DFT results

crystal & space group & expt. & theory & volume [Å³ per atom] \\
\hline
AlLiO2 & I-42d & AlLiO2 (P41212): volume 10.52 Å³/atom (diffraction) & r²SCAN+U & 10.1 \\
Cu16Cd7PdSi8Te8S24 & Cm & - & r²SCANh & 21.0 \\